DFT results

- In2AlGaS6 (R3, No. 146): r²SCAN+D4 m_h* (harmonic average over directions) 0.671 m_e
- TaNbO5 (Pm), neutral Nb vacancy, 28-atom cell: GGA-PBE average displacement of first-nearest-neighbor atoms away from the defect site 0.329 Å, maximum atomic displacement in the host lattice 1.408 Å
- IrMoO5 (Amm2), neutral Ir vacancy, under +1.2% of biaxial strain in the (001) plane (on the ordered crystal's own axes), 28-atom cell, from the pure elements: LAK (remark: doubtful: it includes the strain energy of another functional's geometry) energy of formation 2.8 eV
- SnSiO4 (Cmmm, No. 65), (0 1 0) surface, 9.7 Å thin film: GGA-PBE CBM depth below vacuum 5.6 eV
- Co3PdSi4 (R3, No. 146): r²SCAN+rVV10 computed energy gap 0.0 eV
- orthorhombic calcium zirconium oxide: GGA-PBE unit-cell parameter a 5.803 Å, unit-cell edge length b 8.068 Å, c 5.615 Å, crystallographic density D_x 4.530 g/cm3, avg. NN distance r_NN 2.156 Å, minimum interatomic distance 2.107 Å [experimental value: a = 4.02 Å (perovskite, pseudocubic cell, on the paper's own axes), density 4.621 g/cm³ (perovskite type, X-ray cell volume)]
- HfCoNiSi2 (C2/m, No. 12), neutral Hf-site vacancy (V_Hf), 30-atom supercell, elemental reference states: GGA-PBEsol energy of formation 4.0 eV
- rutile vanadium dioxide (P42/mnm, No. 136): SevenNet-0 (machine-learned potential) (remark: doubtful: it relaxed to a cell whose proportions differ from the given one's by over 8%) volume 10 Å3/atom [experimental value: volume 9.77 Å³/atom (diffraction)]
- Sn2SSe (Pmn21, No. 31), neutral Se-site vacancy (V_Se), 32 atoms/cell: HSEsol computed widest gap in the density of states around E_F 0.697 eV, computed energy of the lowest unoccupied state relative to the highest occupied state 0.697 eV
- MoPBr (R3m, No. 160), isolated sheet, 1-layer: r²SCAN (remark: doubtful) IP 3.6 eV
- Sb2SeTe2 (R3m, No. 160), isolated sheet, number of layers: 2: rev-vdW-DF2 cleavage energy E_cl 0.4 J/m²
- GeSi2C2Sn (P3m1, No. 156), neutral Ge-site vacancy (V_Ge) (site 1 of 2), 48-atom supercell, elemental reference states: rev-vdW-DF2 (remark: doubtful: it includes the strain energy of another functional's geometry) energy of formation -1.1 eV